{"formula": "WVMoCr", "sg": "P4mm", "xc": "HSE06", "volume [Å³/atom]": 13.9}
{"formula": "Al3PAsSb", "sg": "P3m1", "xc": "HISS", "volume [Å³/atom]": 23.8}
{"formula": "V6IrAl", "sg": "Pm-3", "xc": "r2SCAN+SOC", "volume [Å³/atom]": 13.5}
{"formula": "ordered Si0.5Sn0.5", "sg": "P6_3mc", "case": "-1.5% biaxial strain parallel to (0001)", "xc": "GFN1-xTB (tight binding)", "volume [Å³/atom]": 27.1}
{"formula": "ZrS2", "sg": "Pbca", "xc": "GFN1-xTB (tight binding)", "volume [Å³/atom]": 20.2}
{"formula": "V2CAs2", "sg": "C2/m", "xc": "BEEF-vdW", "volume [Å³/atom]": 15.4}
{"formula": "PbB2GeO6", "sg": "R-3", "xc": "r2SCAN+rVV10", "volume [Å³/atom]": 10.9}
{"formula": "HfFeIrIn", "sg": "F-43m", "case": "-2.4% biaxial strain parallel to (110)", "xc": "HSE06", "volume [Å³/atom]": 15.4}
{"formula": "Ru2Ge", "sg": "Fm-3m", "xc": "PBEsol", "volume [Å³/atom]": 15.4}
{"formula": "Ti2NbCN2", "sg": "Imm2", "xc": "r²SCAN", "volume [Å³/atom]": 10.1}
{"formula": "Al4Ga", "sg": "I4/m", "xc": "HSE06", "volume [Å³/atom]": 16.6}
{"formula": "ZnSnO3", "sg": "Pnma", "xc": "MACE-MPA-0 (machine-learned potential)", "volume [Å³/atom]": 11.5}
{"formula": "TlNbO3", "sg": "P4mm", "xc": "HSE06", "volume [Å³/atom]": 16.6}
{"formula": "Sc2NS", "sg": "R-3m", "xc": "PBEsol", "volume [Å³/atom]": 13.9}
{"formula": "MgBeGe2P4", "sg": "I-4", "case": "-2.4% biaxial strain parallel to (001)", "xc": "LDA", "volume [Å³/atom]": 18.7}
{"formula": "Zn3Sn2SiP6", "sg": "C2", "xc": "PBEsol", "volume [Å³/atom]": 21.0}
{"formula": "ordered Li3Sb0.5As0.5", "sg": "P4/mmm", "case": "SL with (m, n) = (1, 1)", "xc": "PET-OMAD-S (machine-learned potential)", "volume [Å³/atom]": 15.6}
{"formula": "wurtzite CdTe", "observed": "CdTe (F-43m): volume 34.01 Å³/atom (diffraction)", "xc": "PET-OMat-S (machine-learned potential)", "volume [Å³/atom]": 36.4}
{"formula": "VCrSe2", "sg": "P-4m2", "xc": "rVV10", "volume [Å³/atom]": 19.7}
{"formula": "Ba2CdH6", "sg": "Fm-3m", "xc": "PBEsol", "volume [Å³/atom]": 14.3}
{"formula": "Mg3BN3", "sg": "P4/mmm", "case": "-2% biaxial strain in the (001) plane", "observed": "unstrained Mg3BN3 (P63/mmc): volume 12.46 Å³/atom (diffraction)", "xc": "PBEsol", "volume [Å³/atom]": 10.3}
{"formula": "ordered MnS0.4Te0.6", "sg": "R3m", "xc": "PET-OMat-S (machine-learned potential)", "remark": "not the ground state", "volume [Å³/atom]": 27.4}
{"formula": "NiZnAl", "sg": "P4_2/mmc", "xc": "SCAN", "volume [Å³/atom]": 14.4}
{"formula": "NdRuAsO", "sg": "P4/nmm", "xc": "r²SCAN", "remark": "doubtful: the cell isn't fully relaxed", "volume [Å³/atom]": 17.6}